Calculated properties

| formula | symmetry | system | experiment | theory | remark | result |
|---|---|---|---|---|---|---|
| C6H4BCl3N2Se | #12 | - | volume 14.43 Å³/atom (296 K, diffraction) | PET-OMAD-S+D3(BJ) (machine-learned potential) | - | cell volume per atom 13.3 Å3/atom |
| infinite-layer nickelate GdNiO2 | - | at 12 GPa | - | HSEsol | - | calculated VBM–CBM gap 0.00 eV |
| Cd2Hg2STe3 | #156 | - | - | rev-vdW-DF2 | - | formation energy -0.33 eV/atom |
| Mn3Ge (manganese germanide) | #221 | +3% uniaxial strain along [001], other dimensions held | unstrained Mn3Ge (phase not stated): band gap 0 eV (a metal, no gap) | WC | - | calculated VBM–CBM gap 0.00 eV |
| KInSe2 | I-42d | - | KInSe2 (C2/c): band gap 2.71 eV (film, UV/visible spectroscopy) | hybrid DFT (HSE06) | - | calculated minimum direct band gap 2.367 eV; hole effective mass (harmonic mean over directions) 0.685 m₀ |
| TaPd7 | Fm-3m | - | - | SevenNet-0 (machine-learned potential) | - | incompressibility 187 GPa |
| C4H9PO4S | #7 | +3% uniaxial strain along [001], other dimensions held | - | rVV10 | doubtful | average electron effective mass 3.68 m₀ |
| tin(IV) selenide | #166 | - | SnSe2 (P-3m1): formation enthalpy -125 kJ/mol (298 K) | r2SCAN+rVV10 | - | formation energy -0.43 eV/atom |
| Pb3SnSe2Te2 | #123 | +1.5% uniaxial strain along [110], other dimensions held | - | DFT (r2SCAN) | - | calculated VBM–CBM gap 0.00 eV |
| RbZn4P3 (rubidium zinc phosphide) | #166 | on the lattice of KZn4P3 | - | TASK | - | calculated minimum direct band gap 1.279 eV |
| C4Br4S3 | #2 | at 1 GPa | - | PET-MAD-S 1.6+D3(BJ) (machine-learned potential) | - | cell volume per atom 21.1 Å3/atom |
| intermetallic Sc3Co4Zn | #166 | - | - | DFT-PBEsol | - | cell volume per atom 13.6 Å3/atom |